First-principles data

## Ga1 In5 S3 Se3 (P3m1), under biaxial strain of +0.75% in the (0001) plane
rVV10 results
remark: without LO-TO splitting
maximum zone-center phonon frequency (no LO-TO splitting): 262 cm^-1

## Cu1 O3 Se1 (P-1), external pressure of 8 GPa
HSE06+D3(BJ) results
remark: not the ground state
V/N: 11.0 Å³ per atom
measured: Cu1 O3 Se1 (P21/c) at ambient pressure: volume = 13.36 Å³/atom (diffraction)

## ordered Mg0.5Cd0.5S0.25Se0.75 (P3m1), under biaxial strain of -1% in the (11-20) plane
WC results
elastic strain energy: 1.192 meV atom⁻¹
average in-plane stress (σxx + σyy)/2 (tensile > 0): -0.645 GPa

## NiAs-type BaO (P63/mmc), +2.4% uniaxial strain along [1-100], other dimensions held
B3LYP results
computed energy gap: 4.16 eV
measured: unstrained BaO (cubic, Fm-3m): band gap = 3.8 eV (300 K)